| Crystal | Symmetry | System | measured | Functional | Computed band gap [eV] |
|---|---|---|---|---|---|
| PbFCl-type lanthanum fluoride selenide | P4/nmm, No. 129 | - | band gap = 2.2 eV | PBEsol | 1.03 |
| A15 trichromium silicide | - | ε_biax = -3% in the (111) plane, all other strains zero | unstrained Cr3Si (A15, Pm-3n): band gap = 0 eV (metallic, no gap) | BLYP | 0.00 |
| HfSbBi | P4/nmm | - | - | HSE06 | 0.00 |
| Ca3PBr3 | Pm-3m, No. 221 | - | - | PBEsol | 1.50 |
| Ag2TeI4 | I4/m | -0.8% biaxial strain in the (100) plane | - | GFN1-xTB (tight binding) | 2.51 |
| Sr-Mg-Ga compound SrMgGa2 | R3m, No. 160 | - | - | HSE06 | 0.00 |
| ZnAl2TiO6 | R3 | - | - | LDA | 3.09 |
| Hf-Ti-Cu compound HfTi2Cu3 | P-3m1, No. 164 | at the lattice parameters of HfTi2Zn3 | - | HSE06 | 0.00 |
| GaB2P3 | Imm2, No. 44 | - | - | HSE06 | 1.16 |
| Ta-Cu-Zn compound TaCu2Zn3 | P4/mmm, No. 123 | - | - | WC | 0.00 |
| half-Heusler TiPtGe | F-43m, No. 216 | +1.5% (110) biaxial strain | - | N12-SX | 1.58 |
| WTiSiC3 | P3m1, No. 156 | - | - | r²SCAN | 0.00 |
| iridium silicide Ir3Si2 | C2/m, No. 12 | - | - | HSE06 | 0.00 |
| zinc-blende manganese mononitride | - | - | - | HISS | 0.00 |
| Ir-Pt-Rh compound IrPt3Rh4 | R-3m, No. 166 | - | - | HSE06 | 0.00 |
| lanthanum lutetium tantalum oxide LaLuTa2O8 | C2, No. 5 | - | - | r²SCAN | 4.59 |
| GaAlNAs | P3m1, No. 156 | under 3 GPa pressure | - | r²SCAN+D3(BJ)-ATM | 0.00 |
| In2Ga2P3As | Cmm2, No. 35 | - | - | MN12-SX | 1.10 |
| Zr-Ga compound ZrGa | P4/mmm, No. 123 | at the lattice parameters of ZrAl | - | LDA | 0.00 |
| Pb4Se2TeS | Cm, No. 8 | - | - | HSE06 | 0.95 |
| Au-Cu-Al compound AuCuAl | Ama2, No. 40 | - | - | HSE06 | 0.00 |
| niobium zirconium carbide NbZr2C | Cmcm, No. 63 | - | - | HSE12s | 0.00 |
| Au2HgSiS2Se2 | C2 | on the lattice of Ag2HgSiS2Se2 | - | HSE06 | 2.08 |
| MoO3 (molybdenum trioxide) | P6_3, No. 173 | -1.2% (10-10) biaxial strain | MoO3 (Pnma): band gap = 3.1 eV (n-type) | HSE06 | 3.50 |